BaCaAu2(110) surface [No. 225], film 5.3 angstroms in thickness / HSE06 (remark: doubtful: it includes the strain energy of another functional's geometry) / surface energy 0.34 J/m²
Sc5Co4Cu [P4/mmm], (110) surface, 8.7 Å film / PBEsol / work function 3.87 eV
SrHOI(11-20) surface [No. 186], film 6.3 angstroms in thickness / r2SCAN+D4 / surface energy 0.39 J/m²
LuScTa2O8 [P2] / PBEsol / formation energy -3.29 eV per atom
Sc2CoRh3Sn2 [Fmmm] / HSE06 / transverse speed of sound in a polycrystal 2.742 km/s / elastic Debye temperature 362.9 K
Ba3Lu4O9 [No. 146] / HSE06 / calculated band gap 5.07 eV; vs observed: band gap 5.64 eV (powder, diffuse reflectance)
Ca2BN2Cl [Pnma] / HSE06 / calculated smallest direct gap 4.514 eV; vs observed: band gap 3.99 eV (powder, diffuse reflectance)
Y8InSe4 [I4/m], (101) surface, 3.8 Å film / HISS (remark: doubtful: it includes the strain energy of another functional's geometry) / surface energy 0.99 J/m²
W3Mo2(010) surface [No. 69], film 6.7 angstroms in thickness / optB88-vdW / density of states within about 0.2 eV of the Fermi level 0.901 states/eV per atom
La3RhAl3Sn2 [P-62m], (10-10) surface, 12.9 Å film / HSE06 / work function 3.02 eV
V2Sn(101) surface [No. 139], film 15.2 angstroms in thickness / HSE12 / work function 3.45 eV
VIrAl2 [No. 225] / PBEsol / bulk modulus 187 GPa